DFT results

Measurements on CaCd2P2 (P-3m1) find a volume of 22.28 Å³/atom (diffraction). We ran DFT-PBEsol on CaCd2P2 [P-3m1] and found that its average volume per atom is 21.7 Å³ per atom.
We ran GLLB-SC on ZnSiN2 [P3m1] (+2% biaxial strain in the (10-10) plane, other dimensions held) and found that its directionally averaged hole effective mass (harmonic mean) is 0.672 m₀.
In the lab, PtSbY (F-43m) at ambient pressure shows a volume of 23.05 Å³/atom (diffraction). We ran rSCAN on PtSbY [F-43m] (at 0.5 GPa) and found that its average volume per atom is 23.7 Å³ per atom.
As measured, AlPt (P213) has a formation enthalpy of -47.95 kcal/mol (298 K). We ran DFT (LDA) on B20 AlPt and found that its formation energy is -1.07 eV/atom.
When AlAs3Ga2 [I-4m2] is calculated with GW (G₀W₀@PBE), the computed E_gap is 1.71 eV.
When GeMg2 [I4/mcm] is calculated with DFT-PBEsol, the average volume per atom is 20.5 Å³ per atom.
Experiment gives unstrained NbSiAs (PbFCl type, P4/nmm) a band gap of 0 eV (a metal, no gap). We ran DFT-PBEsol on NbSiAs [P4/nmm] (-2% biaxial strain in the (001) plane) and found that its computed E_gap is 0.00 eV.
We ran DFT (r2SCAN) on VNbC [P3m1] (remark: without LO-TO splitting) and found that its highest optical phonon frequency at Γ is 633 cm-1.